| formula | symmetry | system | theory | remark | result | experiment |
|---|---|---|---|---|---|---|
| Rh7In | Fm-3m | - | r2SCAN meta-GGA | - | softest optical mode frequency at q = 0 (negative if unstable) 98.56 1/cm | - |
| BaSiN2 | I-42d, tetragonal | +2.4% biaxial (110) strain at constant perpendicular cell length | SCAN | - | strain-induced change in total energy 14.77 meV/atom; average in-plane stress (σ_xx + σ_yy)/2 (tensile > 0) 6.704 GPa | - |
| IrRu3 | Cmmm, orthorhombic | - | r2SCAN meta-GGA | - | density of states within about 0.2 eV of the Fermi energy 0.894 states/eV per atom; average Fermi velocity 6.762 10⁵ m/s; direction-averaged Drude plasma frequency 9.758 eV; ρ_0λ averaged over transport directions 4.251 10⁻¹⁶ Ω m² | - |
| CaI2 | R-3m | - | r²SCAN+D3(BJ) | - | ρ 3.985 g/cc; mean distance to the closest neighbouring atom 3.136 angstrom; unit-cell edge length a 4.485 angstrom; unit-cell edge length c 21.09 angstrom; ⟨d_NN⟩ (I site, 3-fold coordination) 3.136 angstrom | CaI2 (P-3m1): density 4 g/cm³ (298 K) |
| Cu3Au-type MnPt3 | - | (111) plane strained biaxially by -1% | r2SCAN meta-GGA | - | net magnetization 1.16 μ_B/atom | unstrained MnPt3 (Pm-3m): saturation moment per atom 1.01 μB |
| BaZnO2 | Cmcm | - | PBEsol+D3 | - | V/N 15.0 Å³/atom | BaZnO2 (P3121): volume 16.84 Å³/atom (diffraction) |
| TiAgZnAl | F-43m, cubic | - | OFR2 | - | V/N 15.5 Å³/atom | - |
| Pb2SeTe | Pmm2 | - | PET-OMat-S (machine-learned potential) | - | V/N 33.3 Å³/atom | - |
| GaCl3 | P-1 | at 1.5 GPa | HSE06+D3 | - | V/N 25.4 Å³/atom | GaCl3 (C2/m) at ambient pressure: volume 29.31 Å³/atom (diffraction) |
| TiMnRhSn | F-43m | - | HSE12 | - | effective mass of electrons 1.89 m0 | - |
| ScCuSi | P63/mmc, hexagonal | - | GGA-PBEsol | - | B_0 115 GPa | - |
| Mg2CdHgZn2Te6 | P2, monoclinic | (001) plane strained biaxially by -1.2% | HSE06 hybrid DFT | - | calculated direct gap E_g,dir 1.271 eV; strain-induced change in total energy 2.256 meV/atom; average in-plane stress (σ_xx + σ_yy)/2 (tensile > 0) -1.050 GPa | - |
| Sn6AsP5 | Cm, monoclinic | - | r²SCAN+rVV10 | - | formation energy per atom 0.00 eV/atom | - |
| Ba3InO | Pm-3m, cubic | - | rSCAN | - | density of states within about 0.2 eV of the Fermi energy 0.952 states/eV per atom | - |
| CsKNaAu3Bi2 | R3m, rhombohedral | - | r²SCAN+SOC | doubtful: the gap is so narrow that the bands may be inverted | effective mass of electrons 0.07 m0 | - |
| BiF3 | Cmcm, orthorhombic | - | r²SCANh | - | calculated direct gap E_g,dir 6.245 eV | - |
| Bi2STeCl2 | P3m1, trigonal | +1% uniaxial strain parallel to [0001] | HSE06+D3 | - | softest optical mode frequency at q = 0 (negative if unstable) 13.93 1/cm | - |
| Ca2ScTaO6 | P4/mmm, tetragonal | - | SevenNet-0 (machine-learned potential) | - | G_Hill 78.95 GPa; Young's modulus E in the Hill approximation 201.2 GPa; elastic modulus C11 239.0 GPa; elastic modulus C12 121.4 GPa; elastic modulus C13 75.35 GPa; elastic modulus C33 317.2 GPa | - |
| Pd6Cu2AgZn3 | P-1 | - | GGA-PBEsol | - | polycrystalline longitudinal sound velocity 4.685 km/s; shear sound speed (polycrystalline) 2.159 km/s; Debye temperature derived from elastic moduli 300.8 K | - |
| Y2PdSn | Amm2 | - | GGA-PBEsol | - | formation energy per atom -0.83 eV/atom | - |
| Ti3Se2 | I4/mmm, tetragonal | - | rVV10 | - | softest optical mode frequency at q = 0 (negative if unstable) 80.49 1/cm | - |
| Pt2Au | P-3m1, trigonal | - | MS0 | - | density of states within about 0.2 eV of the Fermi energy 1.095 states/eV per atom; average Fermi velocity 4.482 10⁵ m/s | - |
| In4PNSb2 | Amm2, orthorhombic | - | r²SCAN+SOC | - | V/N 27.0 Å³/atom | - |
| CsTlSnF6 | P312, trigonal | - | PET-MAD-S 1.6 (machine-learned potential) | - | B_0 17 GPa | - |